Simulation summary

We ran SevenNet-0+D3(BJ) (machine-learned potential) on rhombohedral antimony triiodide and found that its formation energy is -0.70 eV/atom. Measurements on it find a formation enthalpy of -100.4 kJ/mol (298 K).
When Ni2Pt2GeSi3 (No. 6) is calculated with r2SCAN, the formation energy is -0.51 eV/atom.
When LuLa (No. 187) is calculated with PET-OMat-S (machine-learned potential), the formation energy is 0.06 eV/atom.
When TaWSi4 (No. 65) is calculated with r2SCAN, the formation energy is -0.34 eV/atom.
When LaOH (No. 129) is calculated with LDA (remark: doubtful: it includes the strain energy of another functional's geometry), the formation energy is -2.45 eV/atom.
We ran PBE+D3(BJ) on chromium(VI) oxide (No. 40) and found that its formation energy is -1.64 eV/atom. Experiment gives it a formation enthalpy of -589.5 kJ/mol (298.15 K).
When SnGeO4 (No. 5) is calculated with PBE+D3, the formation energy is -1.30 eV/atom.
When Ta3Nb3C4P2 (No. 155) is calculated with LDA (remark: doubtful: it includes the strain energy of another functional's geometry), the formation energy is -0.23 eV/atom.
When Cs2SiAsP (No. 46) is calculated with PBE+D3(BJ) (remark: doubtful: it includes the strain energy of another functional's geometry), the formation energy is -0.46 eV/atom.
We ran MACE-MPA-0 (machine-learned potential) on Cd5Zn3S4Se4 (Cm) and found that its formation energy is -0.65 eV/atom.
We ran PBEsol on rhombohedral lanthanum oxyfluoride (No. 166) and found that its formation energy is -3.90 eV/atom. Experiment gives LaOF (R-3m) a formation enthalpy of -1211 kJ/mol (powder, 298 K, oxide melt drop solution calorimetry).
We ran PBEsol on wulfenite (lead(II) molybdate) (No. 88) and found that its formation energy is -1.85 eV/atom. In experiments on it, the formation enthalpy is -1049 kJ/mol, or -1.812 eV/atom (tetragonal).
We ran rVV10 on ScCl3 (R-3) (remark: doubtful: it includes the strain energy of another functional's geometry) and found that its formation energy is -2.35 eV/atom. When it is measured, the formation enthalpy is -220.8 kcal/mol (298 K).
We ran PBEsol on CoNiCu (No. 156) and found that its formation energy is 0.06 eV/atom.
When Hf2ZrSTe5 (No. 8) is calculated with r2SCAN+D3(BJ), the formation energy is -1.14 eV/atom.
We ran PBE on Zr2W3Ti3Si8 (No. 25) and found that its formation energy is -0.32 eV/atom.
When rutile-type ruthenium(IV) oxide is calculated with LDA (remark: doubtful: it includes the strain energy of another functional's geometry), the formation energy is -1.46 eV/atom. In the lab, RuO2 (P42/mnm) shows a formation enthalpy of -305 kJ/mol (tetragonal, 298 K).
When α-bismuth(III) oxide is calculated with r2SCAN+rVV10 (remark: doubtful: it includes the strain energy of another functional's geometry), the formation energy is -1.40 eV/atom. As measured, it has a formation enthalpy of -574 kJ/mol (monoclinic, 298 K).
We ran PBE on rhombohedral perovskite LAO and found that its formation energy is -3.27 eV/atom. As measured, it has a formation enthalpy of -1801.6 kJ/mol (perovskite, 298 K).
When Hf2ZrAl (Pmm2) is calculated with PBEsol, the formation energy is -0.16 eV/atom.
When Ga2AlAsSb2 (No. 119) is calculated with PBE+D3(BJ) (remark: doubtful: it includes the strain energy of another functional's geometry), the formation energy is 0.02 eV/atom.
We ran PBE on Al3GaO6 (No. 8) (remark: doubtful: it includes the strain energy of another functional's geometry) and found that its formation energy is -2.63 eV/atom.
We ran rev-vdW-DF2 on titanium oxybromide (No. 59) and found that its formation energy is -2.39 eV/atom.
We ran PET-MAD-S 1.6 (machine-learned potential) on CaZnBiF (No. 129) and found that its formation energy is -1.77 eV/atom.
We ran PBEsol on HfCoGa (No. 189) and found that its formation energy is -0.61 eV/atom.
When Ga2Sc5InN8 (P1) is calculated with PET-MAD-S 1.6+D3(BJ) (machine-learned potential), the formation energy is -1.44 eV/atom.
When In2Ga6As5N3 (No. 6) is calculated with r2SCAN, the formation energy is -0.22 eV/atom.
When TaWMo2 (No. 10) is calculated with LAK (remark: doubtful: it includes the strain energy of another functional's geometry), the formation energy is -0.07 eV/atom.
We ran PBE on Ga3AlN4 (No. 6) (remark: doubtful: it includes the strain energy of another functional's geometry) and found that its formation energy is -0.82 eV/atom.
We ran LDA on SnGeSiN4 (No. 9) (remark: doubtful: it includes the strain energy of another functional's geometry) and found that its formation energy is -0.47 eV/atom.
When Sn3Se2S4 (P-1) is calculated with r2SCAN+D3(BJ), the formation energy is -0.53 eV/atom.
We ran PBEsol on Zr2GeSi3N8 (No. 6) and found that its formation energy is -1.02 eV/atom.